First-principles data

GGA-PBE gives BaHg2Si2Se7 [Pc] an electron band mass of 0.29 mₑ.

MACE-MPA-0 (machine-learned potential) gives PbZnSSe [R3m] a ΔH_f of -0.53 eV per atom.

GGA-PBE gives a sheet of NbWTe4 (+3% biaxial strain in its plane) a lowest zone-centre optic mode frequency (negative when imaginary) of 66.00 cm^-1.

GGA-PBEsol predicts that ordered GaP₀.₂₅As₀.₇₅ [Pc] has a cell volume per atom of 22.0 Å³ per atom.

PET-OMAD-S (machine-learned potential) predicts that L12 LuAl₃ (lattice fixed to that of LuGa₃) has a shear modulus (VRH average) of 56.79 GPa, a polycrystalline Young's modulus (Hill) of 136.1 GPa, a C11 of 137.1 GPa, a C12 of 44.26 GPa, a C44 of 64.97 GPa and a Poisson's ratio (Hill) of 0.198.

r²SCAN predicts that BaSrHf2O6 [P4/mmm] (-1.5% biaxial strain in the (001) plane) has a half-trace of the in-plane stress tensor (compression negative) of -6.648 GPa.

PBE+D3(BJ) predicts that rock-salt RbBr [Fm-3m] has a computed E_gap of 4.33 eV. Experiment gives it a band gap of 7.2 eV (NaCl structure).

GGA-PBEsol predicts that intermetallic PtTaRu₂ [Fm3̄m] has a ΔH_f of -0.05 eV per atom.

r²SCAN gives CoTaSi₂ (cobalt tantalum silicide) [Pmmm] a cell volume per atom of 13.0 Å³ per atom.

r²SCAN gives LiCa₃MgB₃N₆ [R3̄m] (+3.6% equibiaxial strain in (0001)) a cell volume per atom of 12.6 Å³ per atom.

GGA-PBE predicts that GaNbC2 [R3m] has a lowest zone-centre optic mode frequency (negative when imaginary) of 130.0 cm^-1.

GGA-PBE predicts that tetragonal Mo5Si3 [I4/mcm] (+0.5% biaxial strain in the (001) plane) has a cell volume per atom of 14.5 Å³ per atom. As measured, unstrained Mo5Si3 (I4/mcm) has a volume of 14.17 Å³/atom (diffraction).

r²SCAN predicts that Cr₂SbTe [P6̄m2] (+2.4% equibiaxial strain in (0001)) has a cell volume per atom of 23.0 Å³ per atom.

LDA (VWN) gives intermetallic LuSmIn₂ [Fm3̄m] (remark: not the ground state) an average DOS within approximately ±0.2 eV of the Fermi level of 2.945 states/eV per atom, a mean carrier speed at the Fermi energy of 1.109 10⁵ m/s, a spin polarization near E_F of 78.13 % and a maximum atom-resolved spin moment of 5.669 μ_B.

PET-OMat-S (machine-learned potential) gives HfTlAlAs₂ (hafnium thallium aluminum arsenide) [P4̄m2] a lowest zone-centre optic mode frequency (negative when imaginary) of 36.94 cm^-1.

r2SCAN+D3(BJ) predicts that wurtzite AlP (under 1.5 GPa) has a static k value of 9.5. When AlP (zincblende, F-43m) at ambient pressure is measured, the static permittivity is 9.8.

LDA gives intermetallic CaSn [Cmcm] (remark: doubtful) a mean carrier speed at the Fermi energy of 3.855 10⁵ m/s.

rev-vdW-DF2 predicts that FeSe (iron selenide) [P4/nmm] (remark: doubtful) has an average DOS within approximately ±0.2 eV of the Fermi level of 0.752 states/eV per atom and a mean carrier speed at the Fermi energy of 2.485 10⁵ m/s.

r²SCAN gives Ag₂LiScCl₆ (silver lithium scandium chloride) [Fm3̄m] (under 1.5 GPa) a unit-cell parameter a of 9.595 Å, a density of 3.612 g/cm³, a mean NN distance of 2.581 Å, a minimum first-shell coordination distance d_min of Sc of 2.427 Å, a distance from Sc to its farthest first-shell neighbor of 2.427 Å and a ΔV/V of -3.788 %.

PBE+D3(BJ) predicts that Mo₄Te₃ (molybdenum telluride) [R3̄m] has a density of 9.575 g/cm³, a mean NN distance of 2.662 Å, a unit-cell parameter a of 3.241 Å, a length of lattice vector c of 43.84 Å and an average distance from the Mo site to its first coordination shell of 2.667 Å.

PET-OMat-S (machine-learned potential) gives ordered Ba₀.₅Sr₀.₅Cd₂Si₂ [Cm] (+1% equibiaxial strain in (001)) a cell volume per atom of 24.3 Å³ per atom.

LDA gives BaCuSF [P4/nmm] an electron band mass of 0.48 mₑ.

AM05 predicts that Ta2NbCrN4 [P3m1] (+3.6% biaxial strain in the (0001) plane) (remark: doubtful) has a cell volume per atom of 12.4 Å³ per atom.

PET-OMat-S+D3(BJ) (machine-learned potential) predicts that ordered Ge₁.₅Si₁.₅N₄ [R3] has a bulk modulus of 224 GPa.

GGA-PBE predicts that MgSnSSe [Pmm2] has a ΔH_f of -0.77 eV per atom.

PET-OMat-S (machine-learned potential) predicts that intermetallic Co₄Pd₃Ni [Amm2] (remark: without LO-TO splitting) has a highest optical phonon frequency at Γ of 252 cm^-1.

GGA-PBE gives willemite-II Si₃N₄ (remark: doubtful) a ΔH_f of -1.00 eV per atom. Measurements on Si3N4 (β, P63) find a formation enthalpy of -827.8 kJ/mol, or -1.226 eV/atom.

PET-OMat-S (machine-learned potential) gives intermetallic Ag₃Ga₃Sn₂ [Pmm2] (under 0.5 GPa) a cell volume per atom of 20.6 Å³ per atom.

MACE-MPA-0 (machine-learned potential) gives AlYO₃ (aluminum yttrium oxide) [P3m1] (remark: doubtful: it relaxed to a cell whose proportions differ from the given one's by over 8%) a cell volume per atom of 13.1 Å³ per atom. Measurements on AlYO3 (P63/mmc) find a volume of 12.34 Å³/atom (diffraction).

LDA gives Ca₃FeN₃ (calcium iron nitride) [P6₃/m] a maximum atom-resolved spin moment of 1.630 μ_B.

rSCAN predicts that ordered Ta₀.₂Nb₀.₈C [Amm2] has an average DOS within approximately ±0.2 eV of the Fermi level of 0.802 states/eV per atom.

PET-MAD-S 1.6 (machine-learned potential) gives MgSiAs₂ [Pna2₁] a shear modulus (VRH average) of 30.97 GPa, a polycrystalline Young's modulus (Hill) of 79.40 GPa, a Poisson's ratio (Hill) of 0.282, a polycrystalline longitudinal sound velocity of 5.352 km s⁻¹, a polycrystalline transverse sound velocity of 2.949 km s⁻¹ and a θ_D from elastic constants of 341.2 K.